DFT results

* rock-salt SnTe (Fm-3m): r2SCAN volume per atom 32.4 Å³ per atom; vs experimental value: volume 31.45 Å³/atom (diffraction)
* tetragonal ordered Ti0.5Zr0.5C (P4/mmm): PBEsol C13 107.8 GPa, C33 518.5 GPa, C44 161.2 GPa, Poisson's ratio (Voigt–Reuss–Hill average) 0.210, longitudinal acoustic velocity (polycrystalline average) 8.953 km/s, isotropic aggregate V_S 5.422 km/s
* alpha-Sn (Fd-3m): GFN1-xTB (tight binding) Voigt–Reuss–Hill shear modulus 17.07 GPa, isotropic Young's modulus in the Voigt–Reuss–Hill (VRH) scheme 46.70 GPa, C11 74.56 GPa, C12 50.92 GPa, C44 21.84 GPa, Poisson's ratio (Voigt–Reuss–Hill average) 0.368; vs experimental value: C11 69 GPa (gray tin, 300 K), C12 29.3 GPa (semiconducting form), C44 36.2 GPa (semiconducting form); Sn (I41/amd): Young's modulus 53.94 GPa (polycrystal, 298 K), Poisson's ratio 0.33 (293 K, annealed); Sn (β (tetragonal), I41/amd): shear modulus 20.6 GPa
* monoclinic ordered AlP0.25As0.25Sb0.5 (Cm): HSE06@PBE theoretical min. direct gap 1.063 eV
* AlTaO4 (Cmmm), +2% biaxial strain in the (100) plane, other dimensions held: GLLB-SC theoretical band-gap energy 4.28 eV
* rhombohedral SnNiBr6 (R3): rev-vdW-DF2 magnetization M 0.25 μ_B/atom
* hexagonal VInP2I2 (P-6m2): MACE-MPA-0 (machine-learned potential) (remark: doubtful: it includes the strain energy of another functional's geometry) formation enthalpy -0.18 eV per atom
* Y2GeSiO7 (Pm): PBEsol (remark: doubtful: it includes the strain energy of another functional's geometry) formation enthalpy -2.97 eV per atom
* orthorhombic ordered PtGe0.5Si0.5 (Pmc21), in the Ni2GeSi lattice: PBEsol density of states within about 0.2 eV of the Fermi energy 0.188 states/eV per atom
* rhombohedral BaI2 (R-3m): PBE0 theoretical band-gap energy 5.06 eV
* orthorhombic Zr2SnBaO6 (Pmm2): HSE06@PBE theoretical band-gap energy 4.18 eV
* tetragonal Pb2TiBeSr (P4/nmm), (001) biaxial strain, ε = -0.75%: PET-OMat-S (machine-learned potential) volume per atom 24.7 Å³ per atom